According to PET-MAD-S 1.6 (machine-learned potential), Sc3In2N5 [Immm] has an isotropic shear modulus μ (Hill approximation) of 127.8 GPa, a Young's modulus E in the Hill approximation of 314.0 GPa, a Voigt-Reuss-Hill Poisson ratio ν_VRH of 0.229, an aggregate compressional wave velocity VP of 7.721 km/s, an aggregate shear-wave velocity VS of 4.580 km/s and a Debye temperature from elastic constants of 662.4 K.

At the LDA level, tetragonal MnPd2PtNi4 [P4/mmm] shows a magnetic moment of 0.70 Bohr magnetons per atom.

At the HISS level, orthorhombic CF3I [Cmce] (at a pressure of 0.5 GPa) shows a calculated lowest direct band-gap energy E_dir of 5.208 eV and a direction-averaged hole mass mh (harmonic mean) of 1.610 m₀.

According to HSE06, monoclinic BiNbO4 [P2/c] has a calculated lowest direct band-gap energy E_dir of 3.358 eV and a direction-averaged hole mass mh (harmonic mean) of 0.802 m₀. Measurements on BiNbO4 (P-1) find a band gap of 3.36 eV (powder, diffuse reflectance).